First-principles data

r²SCAN gives CoMoAs2 (space group P63/mmc) a mean atomic volume of 14.8 A^3/atom.
r²SCAN gives Ga2Ba3GeSi (space group Imm2) a mean atomic volume of 30.9 A^3/atom.
r²SCAN+rVV10 gives Bi6Y5Sr (space group C2/m) a mean atomic volume of 32.2 A^3/atom.
r²SCAN predicts that TcRb3H8 (space group I-42m) has a mean atomic volume of 14.8 A^3/atom.
r²SCAN gives Sr2Pt6Ge3 (space group P-62m) a mean atomic volume of 19.3 A^3/atom.
r²SCAN+rVV10 predicts that BaO (barium oxide) (space group P63/mmc) has a mean atomic volume of 24.6 A^3/atom.
r²SCAN gives L21 TiRu2Ge a mean atomic volume of 13.8 A^3/atom.
r²SCAN+U predicts that cubic VCsF3 has a mean atomic volume of 15.7 A^3/atom.
r²SCAN gives TaHf3N (space group Pmn21) a mean atomic volume of 17.6 A^3/atom.
r²SCAN+U gives Co2KF6 (space group C2/m) a mean atomic volume of 15.2 A^3/atom.
r²SCAN+rVV10 predicts that In2Ba2Se5 (space group Pbca) has a mean atomic volume of 30.7 A^3/atom. In the lab, In2Ba2Se5 (Pbca) shows a volume of 30.57 Å³/atom (diffraction).
r²SCAN+rVV10 gives CH3O4PZn (space group R-3) a mean atomic volume of 9.3 A^3/atom. In the lab, it shows a volume of 9.55 Å³/atom (296 K, diffraction).